Simulation summary

crystal & symmetry & experimental value & theory & result \\
\hline
MnPd4 & I4/m & - & r2SCAN & calculated energy gap 0.00 eV \\
ScMg2Al & Pmmm & - & r2SCAN & total magnetic moment per atom 0.00 μB per atom \\
Cu(CO3)(OH) & P6_3/m & - & r2SCAN+rVV10 & shear modulus 15 GPa; Young's modulus of elasticity 36 GPa \\
RbNa2P & Fm-3m & - & r2SCAN+rVV10 & shear modulus 14 GPa; Young's modulus of elasticity 35 GPa \\
FeTiO3 & P-1 & FeTiO3 (ilmenite, R-3): bulk modulus 177 GPa (K' fixed at 4, high-pressure X-ray diffraction) & HSE06 & HSE06 bulk modulus 186 GPa; shear modulus calculated with the HSE06 hybrid functional 67 GPa; elastic modulus E at the HSE06 level 179 GPa \\
Ba3Br4Cl2 & P1 & - & r2SCAN & E_f -2.70 eV/atom \\
Zr3Cu4Ge4 & Immm & - & PBEsol & B_0 147 GPa \\
SrCaTe2 & P-3m1 & - & r2SCAN & E_f -1.98 eV/atom \\
AgSn2Te3 & Immm & - & r2SCAN & crystallographic density D_x 6.90 g/cc; formation energy with respect to competing phases 15 meV per atom; cohesive energy 2.90 eV/atom; D(E_F) 0.36 per eV per atom \\
KCuSe2 & Pmmm & - & r2SCAN+rVV10 & B_0 34 GPa \\
Ta3GaSi & Cmmm & - & the RPA on formation and cohesion (on r2SCAN's orbitals) & cohesive energy in the random-phase approximation 6.76 eV/atom; RPA formation energy -0.48 eV/atom \\
kagome Fe3Sn2 & - & - & PBEsol+DMFT at 600 K with a fixed double counting, paramagnetic & DMFT spectral gap in the paramagnetic state 0.0 eV; mass enhancement m*/m from DFT+DMFT 4.25; linear specific-heat coefficient γ (DMFT, per f.u.) 152.1 mJ/(mol K²); maximum root-mean-square z component of the instantaneous local moment in DMFT 2.29 Bohr magnetons; maximum persistent local moment μ_loc (one Cartesian component, paramagnetic DMFT) 1.71 Bohr magnetons \\
hexagonal K3Sb & - & volume 42.02 Å³/atom (diffraction) & r2SCAN+rVV10 & volume per atom 42.0 A^3/atom \\
AuIn2 & Fm-3m & - & r2SCAN & B_0 68 GPa \\
CuPN2 & I-42d & - & r2SCAN & E_f -0.27 eV/atom \\
La3Mo14O30 & P1 & - & r2SCAN+U & total magnetic moment per atom 0.00 μB per atom \\